Calculated properties

cubic O3SnSr (space group Pm-3m, no. 221)
functional: MACE-MPA-0+D3(BJ) (machine-learned potential)
volume per atom: 13.6 Å^3/atom
expt.: O3SnSr (Pnma): volume 13.13 Å³/atom (diffraction)

V7Ru (space group I4/mmm)
functional: DFT (PBEsol)
volume per atom: 12.9 Å^3/atom

CPbTi2 (space group C2/m, no. 12)
functional: r2SCAN meta-GGA
volume per atom: 15.7 Å^3/atom

Cu3FePd4Pt (space group Fmm2, no. 42)
functional: r2SCAN meta-GGA
volume per atom: 13.7 Å^3/atom

NiGe2 (space group Fm-3m)
functional: DFT (PBEsol)
volume per atom: 15.2 Å^3/atom

NiRhTa2V4 (space group Pm, no. 6)
functional: PET-OMat-S (machine-learned potential)
volume per atom: 14.4 Å^3/atom

ordered Mn8Si0.5Ge0.5 (space group C2/m, no. 12)
functional: vdW-DF2
volume per atom: 11.6 Å^3/atom

FeMn3Ni3Pt (space group Pm, no. 6)
functional: PET-OMat-S (machine-learned potential)
volume per atom: 12.5 Å^3/atom

Zr3CoNi2Al3 (space group P-62m)
functional: vdW-DF3-opt2
volume per atom: 15.7 Å^3/atom

AgS2Y (space group C2/m, no. 12)
functional: r2SCAN meta-GGA
volume per atom: 23.4 Å^3/atom

Rb2Al3 (space group I4/mmm)
functional: DFT (PBEsol)
volume per atom: 31.6 Å^3/atom

Ag2As3BiCu2Sr4 (space group Imm2, no. 44)
functional: r2SCAN meta-GGA
volume per atom: 25.2 Å^3/atom